First-principles data

Crystal & Space group & Functional & Result & observed \\
\hline
orthorhombic Ag3 Ba2 In5 & Ibam & r²SCAN & nearest neighbours (Ag–In) 2.80 Å; nearest neighbours (Ba–In) 3.63 Å & - \\
monoclinic Cu2 S3 Ti1 & P2$_1$/m & r2SCAN+rVV10 shifted to the HSE06 gap & refractive index at 589 nm (along b) 3.00; refractive index at 589 nm (at 35° from a) 3.06; refractive index at 589 nm (at 43° from c) 4.27 & - \\
tetragonal Cu1 Pd4 Zn3 & I4/mmm & r²SCAN & interband ε2 (3 eV) 9.2; interband ε2 (5 eV) 6.3 & - \\
tetragonal B2 Ga1 Ir5 Mn2 & P4/mbm & r²SCAN & formation energy -0.49 eV/atom & - \\
trigonal F6 Na1 Pt1 Rb1 & P312 & r2SCAN shifted to the HSE06 gap + spin-orbit coupling & refractive index at 589 nm (across c) 1.48; refractive index at 589 nm (along c) 1.47 & - \\
K2SrI2Cl2 & I4/mmm & r2SCAN+rVV10 & formation energy -2.13 eV/atom & - \\
trigonal As2 K2 S6 Sn1 & P$\bar{3}$ & GW (G0W0@r2SCAN) & calculated least direct gap 2.53 eV; quasiparticle weight at valence top 0.75; quasiparticle weight at conduction bottom 0.78; calculated band gap with spin-orbit coupling 2.24 eV; calculated least direct gap with spin-orbit coupling 2.53 eV & band gap 1.89 eV (powder, diffuse reflectance) \\
tetragonal Bi1 La2 Pt4 Sb3 & P$\bar{4}$m2 & r²SCAN & absorption of a small sphere in water (400 to 700 nm) 18 μm²/μm³; absorption of a small sphere in water (700 to 1350 nm) 6.9 μm²/μm³ & - \\